DFT results

| formula | space group | case | method | remark | result | expt. |
|---|---|---|---|---|---|---|
| InGa2TeSe2 | P3m1, No. 156 | - | mBEEF | - | average electron effective mass 0.17 m_0 | - |
| Cd5ZnS5Se | Cm, No. 8 | - | DFT-LDA | - | average electron effective mass 0.10 m_0 | - |
| In3Al3P4As2 | P3m1, No. 156 | (0001) biaxial strain, ε = +2% | r2SCAN meta-GGA | - | theoretical direct gap E_g,dir 1.400 eV | - |
| Mg2RuH6 | Fm-3m, No. 225 | - | r2SCAN meta-GGA | doubtful | directional harmonic mean hole mass ⟨1/m_h*⟩⁻¹ 7.041 m_0 | - |
| ScAl3N4 | R3m, No. 160 | - | HSE06 hybrid DFT | - | theoretical direct gap E_g,dir 4.497 eV | - |
| Ba2CaS3 | P-3m1, No. 164 | - | r2SCAN0 | - | theoretical direct gap E_g,dir 4.346 eV | - |
| BaGe2As2 | P42mc, No. 105 | - | PET-OMAD-S (machine-learned potential) | - | ΔE_f -0.51 eV/atom | - |
| Lu3O4Br | P4/mmm | - | MACE-MPA-0 (machine-learned potential) | doubtful: the cell is unstable against strain in DFT | second-order elastic constant C11 206.3 GPa; second-order elastic constant C12 68.87 GPa; second-order elastic constant C13 29.80 GPa; second-order elastic constant C33 158.8 GPa; second-order elastic constant C44 -28.93 GPa | - |
| Al6NP4As | P3m1, No. 156 | 4 GPa | MS1 | - | median ħω of optical transitions 5.642 eV | - |
| Hf3SSe2Te3 | P3m1 | -1.6% biaxial strain in the (0001) plane | DFT-LDA | - | DOS within ~0.2 eV of E_F 0.254 states/eV per atom | - |
| PtGe2 | Pnnm, No. 58 | - | rev-vdW-DF2 | - | mean atomic volume 18.5 Å3/atom | volume = 17.39 Å³/atom (diffraction) |
| KNbS2 | P-6m2, No. 187 | - | PET-OMat-S (machine-learned potential) | - | ΔE_f -1.18 eV/atom | - |
| Mg3MnO4 | Pmmm, No. 47 | (010) biaxial strain, ε = -1.6% | HSE06 hybrid DFT | - | largest single-site spin moment (m_max) 4.352 Bohr magnetons | - |
| V2Ir3Zn | P4/mmm, No. 123 | 4.5 GPa | r2SCAN meta-GGA | - | mean atomic volume 13.5 Å3/atom | - |
| Rb4RuO4 | C2/m, No. 12 | - | r2SCAN meta-GGA | - | mean atomic volume 21.3 Å3/atom | - |
| Ta3Ir4Ti | P4/mmm, No. 123 | - | MACE-MPA-0 (machine-learned potential) | - | mean atomic volume 15.8 Å3/atom | - |
| Pd7Ge | Fm-3m, No. 225 | - | r2SCAN+rVV10 | - | DOS within ~0.2 eV of E_F 1.225 states/eV per atom | - |
| Ta3B2 | P4/mbm, No. 127 | - | r2SCAN meta-GGA | - | bulk modulus B_0 273 GPa | - |
| CdBH5 | C2/c, No. 15 | - | r2SCAN meta-GGA | - | mean atomic volume 10.1 Å3/atom | - |
| Ta2IrNi8 | C2/m, No. 12 | (001) biaxial strain, ε = +1.5% | r2SCAN+rVV10 | - | DOS within ~0.4 eV of E_F 0.983 states/eV per atom | - |
| TaRh2 | Cmmm | +1.5% biaxial strain in the (100) plane, other dimensions held | r2SCAN meta-GGA | - | DOS within ~0.2 eV of E_F 0.471 states/eV per atom; average in-plane stress (tensile positive) 8.345 GPa | - |
| TeSe2 | P-3m1, No. 164 | - | HSE06+D3(BJ) | - | mean atomic volume 25.2 Å3/atom | - |
| Hf2N2O | I4/mmm, No. 139 | - | DFT (PBEsol) | - | static ε_r 12.6 | - |
| Mo2RuCo5 | Amm2, No. 38 | - | PBEsol+DMFT | - | largest local d moment surviving at long times in the paramagnet 0.316 Bohr magnetons; maximum equal-time d-shell moment 1.772 Bohr magnetons; effective mass enhancement 1.506 | - |